Computed values

| formula | space group | case | measured | functional | remark | result |
|---|---|---|---|---|---|---|
| L11 PtAg | - | - | - | AM05 | - | calculated energy band gap 0.00 eV |
| Ba2 Br1 Cu1 O2 | #166 | keeping the Sr2CuO2Br lattice | - | GGA-PBEsol | - | mean nearest-neighbour distance 2.221 angstrom; mean distance between the barium site and the 3 closest atoms 2.429 angstrom |
| Ga1 In1 N2 | #156 | pressure: 6 GPa | In0.5Ga0.5N (alloy, wurtzite, P63mc): band gap 1.75 eV (film, 295 K, optical absorption) | HSE06@PBE | - | calculated Eg (direct) 1.346 eV |
| Al3 As1 In3 P5 | #25 | - | - | MACE-MPA-0 (machine-learned potential) | - | Debye characteristic temperature from elastic data 359.2 K |
| Ag2 Cs3 K1 Sb2 | #6 | +1.5% (001) biaxial strain | - | HSE06@PBE | - | calculated energy band gap 1.61 eV |
| Ba6 Ge1 N2 Te1 | #187 | - | - | GGA-PBEsol | doubtful: the gap is so narrow that the bands may be crossed or inverted | calculated Eg (direct) 0.376 eV |
| Cd2 Mg1 Se3 | #186 | - | - | PET-OMAD-S+D3(BJ) (machine-learned potential) | - | arithmetic mean of the Voigt and Reuss shear moduli 11.86 GPa; E_Hill 33.13 GPa; stiffness matrix element C11 70.61 GPa; stiffness matrix element C12 49.81 GPa; stiffness matrix element C13 40.13 GPa; stiffness matrix element C33 78.22 GPa |
| Mg1 S4 Se1 Zn4 | #160 | - | - | PET-MAD-S 1.6 (machine-learned potential) | - | enthalpy of formation -1.11 eV per atom |
| Co1 Nb3 S6 | #182 | +1.5% (0001) biaxial strain | - | SevenNet-0 (machine-learned potential) | - | cell volume per atom 17.4 A^3/atom |
| Ge2ZrTiO8 | P2 | -1.5% biaxial strain in the (001) plane | - | rigid-ion Morse (force field) | - | cell volume per atom 11.5 A^3/atom |
| As2 Ga3 P1 | #25 | +3% (100) biaxial strain | - | GGA-PBEsol | - | a-axis lattice constant 3.898 angstrom; unit-cell edge length b 12.21 angstrom; lattice parameter c 5.737 angstrom; mass density 4.744 g/cm³; mean nearest-neighbour distance 2.429 angstrom; d_min(P–first shell) 2.399 angstrom |
| Al4 Pr1 Y1 | #216 | -2% (001) biaxial strain | - | MACE-MPA-0 (machine-learned potential) | - | cell volume per atom 20.6 A^3/atom |
| Cl4 Zr1 | #13 | uniaxial [100] strain of +2.4% | - | HSE06@PBE | - | calculated Eg (direct) 5.185 eV |
| Co5 Cu1 | #164 | - | - | MEAM (force field) | - | stiffness matrix element C44 67.42 GPa |
| CdZnTe2 | R-3m | - | - | DFT-LDA | - | density of states N(E) averaged over approximately EF ± 0.2 eV 0.443 states/eV per atom; mean Fermi speed 5.839 10⁵ m/s |
| Al1 B2 P2 Sb1 | #156 | pressure: 5 GPa | - | HSE06@PBE | - | calculated energy band gap 0.94 eV |